DFT results

B3LYP run on rhombohedral Sc2GaAlS6 (scandium gallium aluminum sulfide) (space group R3, no. 146), +2% uniaxial strain along [0001] finished: calculated direct gap E_g,dir = 3.172 eV
PBEsol run on β-NaFeO2-type LiInS2 finished: calculated direct gap E_g,dir = 2.224 eV; vs experimental value: band gap = 3.57 eV (orthorhombic)
PBE0 run on trigonal ZnGeN2 (space group P3m1, no. 156), on the lattice of ZnSiN2 finished: calculated direct gap E_g,dir = 1.658 eV; vs experimental value: unstrained ZnGeN2 (Pna21): band gap = 3.4 eV (direct)
r²SCAN0 run on rhombohedral MgInAlO4 (magnesium indium aluminum oxide) (space group R3m, no. 160), at 6 GPa finished: calculated direct gap E_g,dir = 5.926 eV
PBE+D3(BJ) run on rhombohedral ordered AlP0.4As0.6 (space group R3m, no. 160), +0.5% biaxial strain in the (0001) plane finished: calculated direct gap E_g,dir = 2.110 eV
HSE06 run on Cd2SSe (space group P63mc) finished: calculated direct gap E_g,dir = 1.759 eV
PBE run on GeBi2Sb2I2 (space group R-3m) finished: calculated direct gap E_g,dir = 0.308 eV
HSE06@PBE run on cubic K2SiF6 (space group Fm-3m), -1.6% uniaxial strain along [001] finished: calculated direct gap E_g,dir = 9.465 eV; vs experimental value: unstrained K2SiF6 (Fm-3m): optical gap = 9.6 eV (powder, 7.3 K, exciton peak in synchrotron VUV luminescence excitation spectrum)
HSE06@PBE run on PtO2, sheet, -1.6% biaxial strain in its plane finished: calculated direct gap E_g,dir = 3.835 eV
mBJ run on HfSiO4 (space group Cmmm) finished: calculated direct gap E_g,dir = 3.595 eV
MS2 run on tetragonal Lu2ScAlO6 (lutetium scandium aluminum oxide) (space group P4/mmm, no. 123) finished: calculated direct gap E_g,dir = 2.828 eV
B3LYP run on Ba2SrTi3O9 (space group Pm), +2.4% biaxial strain in the (001) plane finished: calculated direct gap E_g,dir = 4.095 eV
B3LYP run on SiGe (space group P-3m1), -1.5% uniaxial strain along [0001] finished: calculated direct gap E_g,dir = 1.667 eV
PBE+D3 run on monoclinic ordered Si2.5Ge0.5N4 (space group Pm, no. 6), +2% biaxial strain in the (001) plane finished: calculated direct gap E_g,dir = 3.858 eV
LDA run on rhombohedral BP (space group R3m, no. 160) finished: calculated direct gap E_g,dir = 0.800 eV; vs experimental value: BP (F-43m): smallest direct gap = 4.25 eV (film, photo- and electroreflectance)
GW (G₀W₀@PBEsol) run on rutile TiO2, +1% biaxial strain in the (001) plane finished: calculated direct gap E_g,dir = 3.273 eV; vs experimental value: unstrained TiO2 (rutile, P42/mnm): smallest direct gap = 3.2 eV